Calculated properties

According to HSE06, Ga2Nb2Ti (100) in P4/mbm (13.6 Å thick) has an electronic DOS in a window of about ±0.2 eV centered on the Fermi energy of 0.632 states/eV per atom.
According to r²SCAN, chalcopyrite ZnSiAs2 in I-42d has a length of lattice vector a of 5.613 angstrom and a c-axis length of 10.91 angstrom. Experimentally, it has a = 5.61, c = 10.88 Å.
According to MS1, a neutral Si vacancy (4-fold site) in Si6C5Ge in C222 (48-atom cell, from the pure elements) (remark: doubtful: it includes the strain energy of another functional's geometry) has an E_form of 5.78 eV.
At the r²SCAN level, Hg3Se2Te (010) in Cc (6.7 Å thick) shows an ionization potential of 5.35 eV.
At the r²SCAN+rVV10 level, a neutral Na vacancy (site 1 of 2) in VNiNa2F7 in Imma (44-atom host supercell, chemical potentials taken from the elemental phases) (remark: not the ground state; doubtful: it includes the strain energy of another functional's geometry) shows an E_form of 3.63 eV.
At the SCAN+rVV10 level, a Te-for-I substitution (next to 2 Cd) in ordered Cd0.5Zn0.5I2 in P-4m2 (on 1 of 16 sublattice sites) (remark: doubtful: it includes the strain energy of another functional's geometry) shows a substitutional energy of 1.79 eV.
At the PET-OMat-S (machine-learned potential) level, MgCdZn4P4 in C2/m shows an incompressibility of 67 GPa.
At the CHGNet 0.3.0 (machine-learned potential) level, Al3WMo2O12 in C2/m shows a volume per atom of 10.5 A^3/atom.
According to PBEsol, Ru5CrSi4 (110) in P4/mmm (8.2 Å thick) (remark: not the ground state) has an electronic DOS in a window of about ±0.2 eV centered on the Fermi energy of 0.559 states/eV per atom, a spin polarisation of the electronic states near the Fermi level of 23.85 % and a maximum spin magnetic moment on a single atom of 2.278 Bohr magnetons.
According to vdW-DF-C09, CuCr3TiTe8 in R3m (remark: doubtful: it includes the strain energy of another functional's geometry) has a mixing enthalpy with respect to F-43m Ti4CuTe8 and F-43m Cr4CuTe8 of -0.189 meV per atom.
At the WC level, IrScO4 (001) in P21/c (7.0 Å thick) (remark: doubtful: it includes the strain energy of another functional's geometry) shows a surface energy of 1.41 J m⁻².
According to r²SCAN+D3(BJ), a sheet of 4H-PbI2 in P63mc (3 layers) has an energy of cleavage of 0.17 J m⁻².
According to LDA, NiRuW2 in P4/mmm has an electronic DOS in a window of about ±0.4 eV centered on the Fermi energy of 0.621 states/eV per atom.
At the HISS level, VZrHfTe4Se2 in P1 shows a theoretical bandgap energy of 0.00 eV.
At the PBEsol level, an As-for-P substitution in BiPbPO5 in P-1 (on 1 of 6 sublattice sites) (remark: doubtful: the cell isn't fully relaxed) shows a theoretical largest energy gap near the Fermi level of 3.217 eV and a theoretical energy of the lowest unoccupied state relative to the highest occupied state of 3.217 eV.
At the HSE06 level, a (100) film of FeIr2Rh (about 8 Å thick ({110} on the underlying tetragonal axes), with Cr for the outermost Fe) shows an electronic DOS in a window of about ±0.2 eV centered on the Fermi energy of 0.682 states/eV per atom, a spin polarisation of the electronic states near the Fermi level of 14.81 % and a maximum spin magnetic moment on a single atom of 3.581 Bohr magnetons.